Calculated properties

crystal & space group & measured & method & result \\
\hline
Rb2PbHfTe4 & #10 & - & HSE06 & calculated min. direct gap 1.00 eV; calculated band gap with SOC 0.75 eV; calculated Eg^dir (with SOC) 0.84 eV \\
RbOsCl2F6 & #59 & - & r2SCAN+rVV10 & calculated min. direct gap 2.05 eV; calculated band gap with SOC 1.76 eV \\
CaSnO3 & Imma & CaSnO3 (Pnma): band gap = 4.4 eV (powder, diffuse reflectance) & HSE06 & calculated min. direct gap 4.08 eV; calculated band gap with SOC 3.97 eV; calculated Eg^dir (with SOC) 4.08 eV \\
Tl9BiTe6 & I4/m & - & r2SCAN+rVV10 & calculated min. direct gap 0.83 eV; calculated band gap with SOC 0.36 eV \\